DFT results

trigonal GaBN2 [P3m1], (0001)-plane biaxial strain: +1.6%, cell clamped out of plane / r²SCAN / calculated direct band gap 3.441 eV
InBiSb4Se6Te3, free-standing 2D crystal, ε_biax = +2.4% in plane / HSE06@PBE / calculated direct band gap 1.283 eV
tetragonal Sr2ZrSnO6 [P4/mmm] / vdW-DF-C09 / calculated direct band gap 2.818 eV
tetragonal Sr2ZrTiO6 [I4/m] / mBJ / calculated direct band gap 3.551 eV
α-germanium nitride, (0001)-plane biaxial strain: +2%, cell clamped out of plane / GGA-PBEsol / calculated direct band gap 1.742 eV
orthorhombic Ta2Se5 [Pmmn] / HSE06@PBE / calculated direct band gap 1.781 eV
monoclinic In2Al2S5O [C2] / HSE06@PBE / calculated direct band gap 1.705 eV
Ba2ZrSnO6 [Fm-3m], at 4 GPa / HSE06@PBE / calculated direct band gap 6.430 eV [measured: BaZr0.5Sn0.5O3 (alloy, Pm-3m) at ambient pressure: band gap 4.2 eV (UV-vis diffuse reflectance at room temperature)]